Simulation summary

Within LDA, aluminum monophosphide [P42/mnm] is found to have a cell volume per atom of 21.0 Å³/atom.
AlGaLa [C2/m] was studied in r2SCAN, where its cell volume per atom equals 23.4 Å³/atom.
GaAg3Ba2 [Pmm2] was studied in BEEF-vdW, where its cell volume per atom equals 30.9 Å³/atom.
Within r2SCAN, Tl2GeClBr3 [Immm] is found to have a cell volume per atom of 33.2 Å³/atom.
palladium(II) selenate [C2/c] (under uniaxial strain of +2.4% in the [100] direction) was studied in SevenNet-l3i5 (machine-learned potential), where its cell volume per atom equals 16.9 Å³/atom.
dipotassium cyanamide [C2/m] was studied in PBEsol, where its cell volume per atom equals 17.5 Å³/atom.
Al7InN5As3 [Pm] was studied in r²SCAN+D3(BJ), where its cell volume per atom equals 14.8 Å³/atom.
Within r²SCAN+rVV10, NiLiTe2 [R-3m] is found to have a cell volume per atom of 21.2 Å³/atom.
Within LDA, Sr2IrPdN2 [Pmmm] is found to have a cell volume per atom of 17.6 Å³/atom.
Zr4CN [Cmmm] was studied in HSE06, where its cell volume per atom equals 16.4 Å³/atom.
Within PBEsol, Rb2PtS2 [Immm] is found to have a cell volume per atom of 25.5 Å³/atom. When Rb2PtS2 (Immm) is measured, the volume is 26.33 Å³/atom (diffraction).
Zn4SnSe5 [I-4] was studied in r²SCAN+SOC, where its cell volume per atom equals 25.2 Å³/atom.
Zr5Ru3 [P4/mmm] was studied in PBEsol, where its cell volume per atom equals 18.0 Å³/atom.
RuMn4Ta [F-43m] was studied in WC, where its cell volume per atom equals 12.1 Å³/atom.
2-manganese tetraphosphide (ε_biax = -1% in the (010) plane) was studied in MACE-MPA-0+D3(BJ) (machine-learned potential), where its cell volume per atom equals 13.6 Å³/atom. As measured, unstrained MnP4 (P-1) has a volume of 14.61 Å³/atom (diffraction).
Within rVV10, Pt2TiSe5Te [Cm] (at p = 1.5 GPa) is found to have a cell volume per atom of 23.2 Å³/atom.